zinc blende aluminum antimonide by PBEsol0 -> calculated energy band gap 2.34 eV [experiment: band gap = 1.6 eV (sphalerite, 298 K)]
HfSiSe (hafnium silicon selenide) (P4/nmm, tetragonal) by HSE -> calculated energy band gap 0.00 eV
ZnTe (zinc telluride) (F-43m, cubic), ε_biax = +1% in the (111) plane by HSE06@PBE -> calculated energy band gap 2.06 eV [experiment: unstrained ZnTe (F-43m): band gap = 2.26 eV (bulk)]
In2GaP2As (I-4m2, tetragonal) by HSE06@PBE -> calculated energy band gap 1.13 eV
HfNi2 (Fd-3m), on the lattice of YNi2 by r²SCAN -> calculated energy band gap 0.00 eV
Sc2AlN3 (P-3m1, trigonal) by GW (G₀W₀@PBE) -> calculated energy band gap 1.34 eV
rock salt scandium arsenide, external pressure of 8 GPa by r²SCAN -> calculated energy band gap 0.00 eV [experiment: ScAs (Fm-3m) at ambient pressure: band gap = 0 eV (metallic, no gap)]
B1 magnesia, +4.5% [001]/[110] shear strain by GW (G₀W₀@PBE) -> calculated energy band gap 6.95 eV [experiment: unstrained MgO (rocksalt, Fm-3m): band gap = 7.77 eV (300 K)]
WRuGe2 (Fm-3m, cubic) by GGA-PBE -> calculated energy band gap 0.00 eV
NiCu (R-3m), on the lattice of PtCu by WC -> calculated energy band gap 0.00 eV
alpha-GeTe (R3m), +2.4% biaxial strain in the (0001) plane by B3PW91 -> calculated energy band gap 1.21 eV [experiment: unstrained GeTe (R3m): optical gap = 0.5 eV]
NaLi3H4 (Pm-3m) by GGA-PBE -> calculated energy band gap 3.47 eV
ScInYN3 (P3m1) by HSE -> calculated energy band gap 2.24 eV
LiNCO (R3m, rhombohedral) by GGA-PBEsol -> calculated energy band gap 4.69 eV
wurtzite SiGe (P63mc, hexagonal), ε_biax = -1.6% in the (0001) plane by GW (G₀W₀@PBE) -> calculated energy band gap 0.87 eV [experiment: Si0.5Ge0.5 (alloy, amorphous): optical gap = 1.45 eV (film, hydrogenated a-Si,Ge:H, about 50 at.% Ge, glow discharge, Tauc plot)]
rock salt boron nitride by GFN1-xTB (tight binding) -> calculated energy band gap 0.00 eV [experiment: BN (phase not stated): band gap = 6.0 eV (indirect)]